DFT results

* orthorhombic BaBr2(001) surface (space group Pnma, #62), 9.9 Å film: PBEsol+D3(BJ) ionization potential (IP) 6.48 eV
* Ge1 O4 Si1(110) surface (space group C222_1, #20), 15.0 Å film: PBE0@PBE ionization potential (IP) 10.00 eV
* Cd1 O4 Sn3, point defect Al_Sn (site 1 of 2) in a sheet, 8.33% Al: r2SCAN meta-GGA (remark: doubtful: the average over energy may be far from the value at the Fermi level itself, and can even change the other way) density of states N(E) averaged over approximately EF ± 0.4 eV 0.120 states/eV per atom
* HfZrC2 (space group R-3m), neutral Zr vacancy, 28-atom cell: DFT (PBEsol) density of states N(E) averaged over approximately EF ± 0.4 eV 0.296 states/eV per atom
* O4 Ta1 W1(010) surface (space group Cmmm, #65), 3.5 Å film: DFT (PBE) (remark: doubtful) density of states N(E) averaged over approximately EF ± 0.2 eV 0.473 states/eV per atom
* Hf1 O4 Sn1(010) surface (space group P2_1/m, #11), 6.9 Å film: DFT (PBEsol) ionization potential (IP) 6.83 eV
* Pd2 Pt1(001) surface (space group I4/mmm, #139), 5.9 Å film: DFT (PBE) calculated energy gap 0.00 eV
* zinc-blende CdTe: PET-MAD-S 1.6 (machine-learned potential) bulk modulus K 37 GPa; vs measured: bulk modulus 42.4 GPa
* Mg2 N4 Si1 Sn1 (space group C2, #5), point defect Ga_Si, 1 in 4: DFT (PBEsol) unit-cell parameter a 10.12 Å, lattice constant b 4.723 Å, length of lattice vector c 9.398 Å, average nearest-neighbor distance at the 4-coordinate dopant site 1.939 Å, change in average atomic volume 1.845 %
* Fe1 Na4 O4 (space group P-1, #2), point defect Mg_Na (site 3 of 4), 6.25% Mg: r2SCAN meta-GGA unit-cell parameter a 5.731 Å, lattice constant b 5.632 Å, length of lattice vector c 8.181 Å, average nearest-neighbor distance at the 5-coordinate dopant site 2.095 Å, change in average atomic volume -1.124 %
* Cd2 Hf1 O6 Zr1 (space group R3, #146): DFT-LDA average volume per atom 12.4 Å^3/atom
* C1 Ge1 (space group R3m, #160), neutral point defect V_Ge (site 4 of 5), 30-atom cell, Ge-rich: MACE-MPA-0 (machine-learned potential) formation enthalpy 4.85 eV
* O4 Ru1 Ti1 (space group Cmmm, #65): r2SCAN meta-GGA unit-cell parameter a 6.495 Å, lattice constant b 6.600 Å, length of lattice vector c 2.962 Å, D_calc 5.570 g/cm^3, average nearest-neighbor distance ⟨dNN⟩ 1.962 Å, closest atom–atom distance 1.945 Å
* Pb1 S1 Sn1 Te1(11-20) surface (space group R3m, #160), 6.5 Å film: HSE06 hybrid DFT ionization potential (IP) 4.58 eV
* Ag1 Te2 Y1(100) surface (space group P-42_1m, #113), 17.3 Å film: r2SCAN+rVV10 E_vac − E_CBM 4.60 eV
* C2 Ge1 Si3(100) surface (space group I-4m2, #119), 9.8 Å film: DFT (PBE) (remark: doubtful: it includes the strain energy of another functional's geometry) surface energy per unit area 0.96 J/m²
* chalcopyrite CuInSe2 (space group I-42d), (110) surface, 6.1 Å film: HSE06 hybrid DFT calculated Eg^dir 1.958 eV; vs measured: bulk CuInSe2 (chalcopyrite, I-42d): band gap 1.0 eV (direct)
* O1 Rb1(100) surface (space group Immm, #71), 6.2 Å film: WC E_vac − E_CBM 1.21 eV
* As3 In4 N1(11-20) surface (space group R3m, #160), 4.1 Å film: DFT (PBEsol) calculated Eg^dir 1.700 eV
* Rh2O3(II)-type In2O3: DFT (PBEsol) conduction-band effective mass 0.13 m₀; vs measured: In2O3 (cubic, Ia-3): electron mass 0.3 m_e
* rock-salt LiCl (space group Fm-3m), (110) surface, 14.3 Å film: r2SCAN meta-GGA film thickness measured between the outermost atomic centers 12.72 Å
* Si2CGe (space group P3m1): DFT-LDA density of states N(E) averaged over approximately EF ± 0.4 eV 0.222 states/eV per atom
* Ni1 Pt1 Te2 (space group R3m, #160), neutral point defect V_Ni, 28-atom cell, from the pure elements: PBE+D3(BJ) formation enthalpy 0.78 eV
* S3 Sb4 Te3 (space group C2/m, #12): DFT (PBE) (remark: without LO-TO splitting) top zone-centre optical mode 237 1/cm
* Cd2AsBr (space group P3m1), (11-20) surface, 9.0 Å film: DFT (PBE) average nearest-neighbor distance ⟨dNN⟩ 2.631 Å, film thickness measured between the outermost atomic centers 7.791 Å, closest atom–atom distance 2.549 Å
* half-Heusler HfNiSi(110) surface, 10.1 Å film: DFT (PBEsol) surface energy per unit area 2.55 J/m²
* O4 Si1 Sn1(010) surface (space group Cmmm, #65), 6.5 Å film: DFT (PBE) E_vac − E_CBM 5.93 eV
* SrCa2F6 (space group Immm), (110) surface, 13.0 Å film: HSE06@PBE calculated energy gap 8.52 eV
* As1 B1 P1 Tl1 (space group R3m, #160), point defect Ge_As, 7.69% Ge: DFT (PBE) density of states N(E) averaged over approximately EF ± 0.4 eV 0.164 states/eV per atom
* Br2 Cl3 Cs3 I1 Rb3 (space group Cmm2, #35): PET-OMAD-S (machine-learned potential) average volume per atom 35.0 Å^3/atom
* Ge3 N8 Si3 (space group Imm2, #44), neutral point defect V_Si (4-fold site), 28-atom cell, from the pure elements: SevenNet-0+D3(BJ) (machine-learned potential) formation enthalpy 9.13 eV
* Al3 As2 Ga1 Sb2 (space group Fmm2, #42), point defect Ge_Ga, 1 in 4: PBE+D3 (remark: doubtful: it includes the strain energy of another functional's geometry) ΔE_sub 0.98 eV